| Formula | Symmetry | Case | Theory | Remark | Result | experiment |
|---|---|---|---|---|---|---|
| Nb3Al | No. 223 | cell parameters taken from Nb3Pb | PBEsol | doubtful: the average over energy may be far from the value at the Fermi level itself, and can even change the other way | electronic DOS in a window of about ±0.2 eV centered on the Fermi energy 1.734 states/eV per atom | - |
| C15 Laves phase BaPd2 | - | +2.4% (001) biaxial strain | PET-MAD-S 1.6 (machine-learned potential) | - | V/N 21.7 A^3/atom | - |
| beta-LiAl | Fd-3m | - | PET-OMat-S (machine-learned potential) | - | lowest zone-centre optic mode frequency (negative when imaginary) 266.7 cm^-1 | - |
| V6PtSi | No. 200 | -2.25% (001) biaxial strain | PET-OMat-S (machine-learned potential) | without LO-TO splitting | highest phonon wavenumber at q = 0 (without LO–TO splitting) 356 cm^-1 | - |
| 3C-GaP | - | - | r2SCAN | - | V/N 20.3 A^3/atom | volume 20.24 Å³/atom (diffraction) |
| 4H-SiC | No. 186 | - | PET-OMat-S (machine-learned potential) | - | V/N 10.5 A^3/atom | SiC (R3m): volume 10.33 Å³/atom (diffraction) |
| CoNiCuIn | No. 216 | - | PBEsol | - | ΔH_f 0.15 eV atom⁻¹ | - |
| PdCd | P-6m2 | on the lattice of AgCd | r2SCAN | - | Debye temperature (elastic) 194.5 K | - |
| RuNiGe2 | No. 4 | +0.5% (010) biaxial strain | r2SCAN | doubtful: it includes the strain energy of another functional's geometry | energy difference ΔE with respect to the unstrained lattice 2.493 meV per atom | - |
| BiSc2F9 | No. 65 | - | PBEsol | doubtful | electron band mass 3.91 mₑ | - |
| Mn2AsCl | No. 99 | - | MACE-MPA-0 (machine-learned potential) | doubtful: it includes the strain energy of another functional's geometry | ΔH_f -0.07 eV atom⁻¹ | - |
| CaSnPbCl6 | P312 | - | HSE03 | - | calculated bandgap energy 3.58 eV | - |
| Sb2PAs | No. 160 | - | PBE | - | electronic DOS in a window of about ±0.2 eV centered on the Fermi energy 0.203 states/eV per atom; average v_F 3.813 10⁵ m/s | - |
| Zn6SSe5 | No. 156 | - | PBEsol | - | direction-averaged hole mass m_h (harmonic mean) 0.285 mₑ; G_H 28.94 GPa; polycrystalline Young's modulus (Hill) 75.82 GPa; elastic tensor component C11 107.2 GPa; elastic tensor component C12 50.64 GPa | - |
| FeB | Pnma | -3% uniaxial strain along [100] | PBE | - | electronic DOS in a window of about ±0.2 eV centered on the Fermi energy 0.799 states/eV per atom; spin polarization near E_F -78.81 %; largest local spin magnetic moment μ_spin 1.138 Bohr magnetons | unstrained FeB (Pnma): ordered moment 1.1 μB (for Fe, 4 K, magnetisation) |
| HgZnS2 | No. 186 | - | PBEsol | - | Debye temperature (elastic) 226.1 K | - |
| Pb2WMoO8 | No. 82 | - | PBE | - | V/N 15.6 A^3/atom | - |
| Rb2PtC2 | No. 164 | - | optB88-vdW | doubtful | direction-averaged hole mass m_h (harmonic mean) 0.494 mₑ | - |
| wurtzite AlSb | P63mc | - | HSE06 | - | calculated minimum direct energy gap 1.601 eV | AlSb (phase not stated): smallest direct gap 2.3 eV (298 K, at zone centre) |
| Pb2HfTiO6 | P4/mmm | - | PBEsol | - | lattice constant a 4.035 Å; cell parameter along the c axis 7.985 Å; density ρ 9.410 g cm⁻³; mean nearest-neighbour distance 2.137 Å; shortest Pb nearest-neighbor distance 2.772 Å | - |
| Hf3NbO8 | No. 121 | -0.5% uniaxial strain parallel to [001] | PBE | - | V/N 11.2 A^3/atom | - |
| SnSe2 | - | sheet | PBEsol | - | electron affinity (EA) 5.24 eV | - |
| C14 Laves phase NbFe2 | No. 194 | - | PET-OMat-S (machine-learned potential) | - | V/N 13.1 A^3/atom | - |
| NaGa4 | No. 139 | - | r2SCAN | - | V/N 19.5 A^3/atom | volume 19.96 Å³/atom (diffraction) |